At the r²SCAN level, zinc-blende ZnSe (space group F-43m) shows a calculated minimum direct energy gap of 1.873 eV. In experiments on it, the band gap is 2.67 eV (300 K, direct).

According to HSE06, AuScO2 (space group R-3m, rhombohedral) has a formation energy from the elements of -2.36 eV/atom.

According to PBEsol, Ga2Pd4YCa (space group P-6m2, hexagonal) has a lowest optical-branch frequency at the BZ center (negative for an imaginary mode) of 62.60 cm⁻¹, a phonon resistivity ρph perpendicular to c at T = 300 K of 12.49 μΩ cm, a phonon-limited resistivity along the c axis at 300 K of 25.80 μΩ cm, a λ of 0.341 and an electronic mean free path ℓ at 300 K of 8.411 nm.

At the PBEsol level, MgCa2Ba (space group Fm-3m, cubic) (remark: without LO-TO splitting) shows an ω_max(Γ) of 149 cm⁻¹.

According to LDA, MgB2Se4 (space group I4/m) has a formation energy from the elements of -0.35 eV/atom.

According to SG4, GaPt6Sb (space group Fm-3m, cubic) (remark: without LO-TO splitting) has an ω_max(Γ) of 200 cm⁻¹.

At the DSH level, Cu3KS2 (space group P-3m1, trigonal) shows a calculated minimum direct energy gap of 3.697 eV. Experimentally, Cu3KS2 (C2/m) has a band gap of 1.46 eV (powder, UV-vis absorption).

At the HSE06 level, ordered W0.5Mo0.5Si0.25Ge1.75 (space group I4mm, tetragonal) shows a formation energy from the elements of -0.10 eV/atom.